Computed values

Sr₂FeH₆ (No. 225), (111) surface plane, film 17.2 angstroms in thickness | DFT-PBE (remark: doubtful) | theoretical smallest valence-to-conduction band gap at the same k-point 1.145 eV
RuCoNiGe₆ (No. 44), (110) surface plane, film 9.8 angstroms in thickness | rev-vdW-DF2 | E_vac − EF 4.53 eV
CrSn₂ (No. 180) | DFT-PBE | total magnetic moment per atom 0.88 μ_B/atom
FeIrMn₂ (No. 225), neutral Ir-on-Fe antisite, pure-element reservoirs, 32-atom supercell | DFT-PBE (remark: doubtful) | E_f -0.58 eV
sodium iodide (No. 225), (110) surface plane, film 11.3 angstroms in thickness | DFT-PBEsol | conduction band minimum below the vacuum level 2.37 eV; vs experiment: NaI (Fm-3m): electron affinity = 1.5 eV
tungsten dinitride (No. 187) | DFT-r2SCAN | c44 231.2 GPa | ν (Hill average) 0.236 | aggregate compressional wave velocity VP 7.527 km/s | shear sound speed (polycrystalline) 4.427 km/s | Debye temperature from elastic constants 689.4 K
SnSi₃ (No. 156), (112̄0) surface plane, 6.0 Å thick hydrogen-passivated film | LAK | ionization energy 5.32 eV
Cd₃Hg₂SeTe₄ (No. 119), (100) surface plane, film 9.3 angstroms in thickness | DFT-r2SCAN | conduction band minimum below the vacuum level 4.23 eV
Al₄As₃Sb (No. 8), (101̄0) biaxial strain ε∥ = +1.2%, ordered-cell indexing | DFT-PBEsol | theoretical largest energy gap near the Fermi level 0.435 eV | theoretical gap between the highest occupied and lowest unoccupied levels 0.435 eV
GaAl (R-3m), In substituting for Al, 1 in 16 | DFT-PBE | lattice parameter a 2.933 Å | c 14.36 Å | average distance from the impurity site to the 12 nearest atoms 3.006 Å | relative change in volume per atom 2.024 %
CdZnSe₂ (No. 156) | DFT-PBE | CBM effective mass 0.07 m_e
NbMoSe₄ (No. 187), vanadium replacing Mo, site fraction 1/4 | GFN1-xTB (tight binding) (remark: doubtful: it relaxed to a cell whose proportions differ from the given one's by over 8%) | density of states N(E) averaged over approximately EF ± 0.4 eV 0.769 states/eV per atom
Ge₃Si₃N₈ (No. 9), In replacing Ge (site 2 of 3), site fraction 1/6 | DFT-PBE | substitution energy 2.93 eV
PdNiGeSi (No. 31), (010) surface plane, film 5.5 angstroms in thickness | DFT (LDA) | density of states N(E) averaged over approximately EF ± 0.2 eV 0.588 states/eV per atom
MgZn₂Te₃ (No. 44), Bi replacing Zn, site fraction 1/10 | WC (remark: doubtful: it includes the strain energy of another functional's geometry) | substitution energy 1.85 eV
ScGaO₃ (No. 8) | DFT-PBE | lattice parameter a 12.01 Å | lattice constant b 3.130 Å | c 6.448 Å
GeSi₄C (No. 156) | DFT (LDA) | density of states N(E) averaged over approximately EF ± 0.2 eV 0.142 states/eV per atom
Ca₁₂N₄As₃P (No. 6) | DFT-PBEsol | average volume per atom 20.7 Å³ per atom
TiSi₄C₅ (No. 160), neutral C interstitial, 40-atom simulation cell | GFN1-xTB (tight binding) | theoretical largest energy gap near the Fermi level 0.245 eV | theoretical gap between the highest occupied and lowest unoccupied levels 0.245 eV
WMoSe₄ (No. 51), nanosheet, 2-layer | PBE+D3(BJ) | conduction band minimum below the vacuum level 3.88 eV
Zn₂AsBr (No. 160), nanosheet, 1-layer-thick film | PBE+D3(BJ) (remark: doubtful: the gap is so narrow that the bands may be crossed or inverted) | theoretical bandgap energy 0.12 eV
In2SeS (Pmn21), (100) surface, 8.2 Å film | BLYP+D3 (remark: doubtful: it includes the strain energy of another functional's geometry) | surface formation energy 0.68 J m-2
zinc-blende InSb (F-43m), (110) surface, 4.7 Å film | DFT-PBE | ionization energy 4.80 eV; vs experiment: ionisation energy = 4.77 eV (single crystal, (110) face, photoelectric threshold)
tin disulfide (No. 227), (001) surface plane, film 13.2 angstroms in thickness | TPSS | conduction band minimum below the vacuum level 5.08 eV; vs experiment: SnS2 (2H polytype, hexagonal layered, P-3m1): electron affinity = 4.16 eV (single crystal, (001) face, 300 K, IPES and XPS secondary electron cut-off)
rocksalt strontium selenide (No. 225), neutral Se interstitial, Se-rich limit, 32-atom supercell | DFT-r2SCAN | E_f 2.12 eV
CaZn2As2 (P-3m1), (10-11) surface, 12.9 Å film | PW91 | conduction band minimum below the vacuum level 3.73 eV
Nb2CN (Imm2), (100) surface, 7.5 Å film | DFT-PBEsol (remark: doubtful: the average over energy may be far from the value at the Fermi level itself, and can even change the other way) | density of states N(E) averaged over approximately EF ± 0.2 eV 0.707 states/eV per atom
Cu (Fm-3m), neutral C interstitial, 27-atom cell, from the pure elements | DFT-PBEsol (remark: doubtful) | E_f 2.87 eV
Pb2TeS (R-3m), B substituting for S, 1 in 7 | DFT-PBEsol | lattice parameter a 4.332 Å | c 21.05 Å | average distance from the impurity site to the 6 nearest atoms 2.728 Å | relative change in volume per atom -2.676 %
CoNi₂, film with its surfaces parallel to the (0001) planes, around 12 Å thick, {111} surface in the parent cubic setting, substitutional Pt on the outermost Ni sites | DFT-r2SCAN | total magnetic moment per atom 0.94 μ_B/atom
Sc₂TiSiO₇ (No. 8), (010) surface plane, film 13.0 angstroms in thickness | HSE03 | theoretical smallest valence-to-conduction band gap at the same k-point 5.378 eV
Cs₂PbSnCl₆ (No. 225) | PET-MAD-S 1.6 (machine-learned potential) | G_VRH 9.60 GPa | isotropic Young's modulus in the Voigt–Reuss–Hill (VRH) scheme 25.42 GPa | c11 51.38 GPa | c12 10.50 GPa | c44 5.47 GPa | maximum phonon frequency at Γ (simulation cell) 258.5 cm-1